Calculated properties

We ran HSEsol on TiSnO4 (P2_12_12_1) and found that its theoretical band gap is 4.42 eV.
We ran HSEsol on RbBiCl6 (R-3m) (with the lattice vectors of CsBiCl6) and found that its theoretical band gap is 1.82 eV.
When ScSe2 (C2/m) is calculated with LDA, the theoretical band gap is 0.00 eV.
We ran SG4 on Rh2Ni4In7Sn (Pm) and found that its theoretical band gap is 0.00 eV.
When PNi2GaO6 (R3) is calculated with evGW0@r²SCAN, the theoretical band gap is 3.99 eV.
Experimentally, W0.5Mo0.5Se2 (monolayer, P63/mmc) has an optical gap of 1.63 eV (monolayer, 12 K, photoluminescence). We ran HSE06+D3 on ordered W0.5Mo0.5Se2 (P-6m2) (ordering with P-6m2 symmetry, 50% of pairs unlike) and found that its theoretical band gap is 1.50 eV.
We ran HSE06 on Ca3GeO5 (P-43m) (-1.5% biaxial strain parallel to (001), zero out-of-plane strain) and found that its theoretical band gap is 4.15 eV.
We ran HSE12s on Fe2Co2Cu5Au3 (Cm) (-0.5% equibiaxial strain in (001)) and found that its theoretical band gap is 0.00 eV.
We ran PBEsol on Zr3Pd2NiAl3 (P-62m) (ε_[11-20] = +0.5%, uniaxial) and found that its theoretical band gap is 0.00 eV.
We ran HSE06+D3 on C14H18Au2Cl4N2 (C2/m) (+1.5% equibiaxial strain in (001)) and found that its theoretical band gap is 2.75 eV.
Experimentally, unstrained NiS2 (vaesite, Pa-3) has a band gap of 0.27 eV (300 K, approximate value). We ran r²SCAN-L on nickel disulfide (NiS2) (P6_3mc) (uniaxial [11-20] strain of -3.6%, laterally clamped) and found that its theoretical band gap is 0.00 eV.
We ran GW (G₀W₀@r²SCAN) on Ca3HfTiO7 (I4mm) (pressurized to 4 GPa) and found that its theoretical band gap is 3.76 eV.
We ran r²SCAN on MgIn2SnAs4 (C2) and found that its theoretical band gap is 0.44 eV.
We ran HSE06 on NbPdSi (Pnma) (+1% equibiaxial strain in (001)) and found that its theoretical band gap is 0.00 eV.
We ran LDA on Sr2BiTaO6 (Fm-3m) and found that its theoretical band gap is 2.15 eV.
When Y2Mn3CoSi4 (P-4m2) is calculated with TM, the theoretical band gap is 0.00 eV.
When C3H3BrN2O3 (P2_1/m) (pressurized to 2 GPa) is calculated with HSE06+D3, the theoretical band gap is 4.07 eV.
We ran r²SCAN on HfP2O6F2 (P-3m1) and found that its theoretical band gap is 5.52 eV.
When ordered Ge0.8Sn0.2S0.2Te0.4Se0.4 (C2/m) is calculated with r²SCAN, the theoretical band gap is 0.26 eV.
We ran GW (G₀W₀@r²SCAN) on CsAgCdSe2 (I-4m2) and found that its theoretical band gap is 1.91 eV.
We ran B3PW91 on BeHg3SeTe3 (Amm2) (pressurized to 1 GPa) and found that its theoretical band gap is 0.90 eV.
We ran r²SCAN on NbZn4 (R-3m) (on the lattice of NbAu4) and found that its theoretical band gap is 0.00 eV.
We ran r²SCAN on Cu2CdGeSe2Te2 (C2) and found that its theoretical band gap is 0.15 eV.
When gadolinium ditelluride (GdTe2) (P4/nmm) is calculated with N12-SX, the theoretical band gap is 0.00 eV.
When Ta4N5 (I4/m) is calculated with r²SCAN+rVV10, the theoretical band gap is 0.00 eV.
When a 2D slab of ordered SnSe0.75Te0.25 (+2.25% equibiaxial in-plane strain) is calculated with HSE12s, the theoretical band gap is 1.59 eV.
We ran AM05 on Ba3RuS6 (R-3c) and found that its theoretical band gap is 0.00 eV.
When SrAlO3 (Pm-3m) (with the lattice vectors of SrFeO3) is calculated with r²SCAN, the theoretical band gap is 0.00 eV.
When Ru2Co5 (R-3m) is calculated with PBEsol+DMFT, the theoretical band gap is 0.00 eV.
In the lab, unstrained Bi2Te3 (R-3m) shows a band gap of 0.15 eV (0 K). When bismuth telluride (Bi2Te3) (Fdd2) (+2% equibiaxial strain in (100)) is calculated with PBEsol, the theoretical band gap is 0.38 eV.
We ran HISS on Nb5MnIr4 (P4/mmm) and found that its theoretical band gap is 0.00 eV.
We ran r²SCAN+rVV10 on CrFCl2 (Immm) (+2% equibiaxial strain in (001)) and found that its theoretical band gap is 1.60 eV.